Simulation summary

Crystal & Symmetry & expt. & Functional & E$_g$ (r2SCAN+SOC) [eV] \\
\hline
AgCuZnSiTe4 & I-4 & - & r2SCAN + SOC & 0.31 \\
CdAs$_2$O$_6$ & P-31m, #162 & - & r2SCAN + SOC & 3.06 \\
K3La3ZrS8 & R-3m & - & r2SCAN + SOC & 2.42 \\
La$_2$Ti$_4$O$_{11}$ & C2/c, #15 & - & r2SCAN + SOC & 3.64 \\
LiH2Cl & Amm2 & - & r2SCAN + SOC & 6.97 \\
LiPaBr$_6$ & C2, #5 & - & r2SCAN + SOC & 1.96 \\
CaSeO$_4$ & P2$_1$/c, #14 & - & r2SCAN + SOC & 4.72 \\
CaHg$_2$CdF$_8$ & I-4m2, #119 & - & r2SCAN + SOC & 2.53 \\
NaSrLaH$_6$ & P3, #143 & - & r2SCAN + SOC & 3.43 \\
C18H13Cl2NO2 & P-1 & - & r2SCAN + SOC & 2.91 \\
C15H15Cl2N3O4 & P-1 & - & r2SCAN + SOC & 3.61 \\
YPO4 & Cmcm & YPO4 (I41/amd): optical gap = 8.55 eV (powder, 7 K, exciton peak in VUV luminescence excitation spectrum) & r2SCAN + SOC & 6.44 \\
orthorhombic ZnSnN$_2$ & Pna2$_1$, #33 & - & r2SCAN + SOC & 0.53 \\
C$_9$H$_7$BrCl$_3$N$_3$ & P2$_1$, #4 & - & r2SCAN + SOC & 2.35 \\
CaCO3-IIIb & P-1 & - & r2SCAN + SOC & 5.75 \\
LiGaSnO$_4$ & Imma, #74 & - & r2SCAN + SOC & 3.49 \\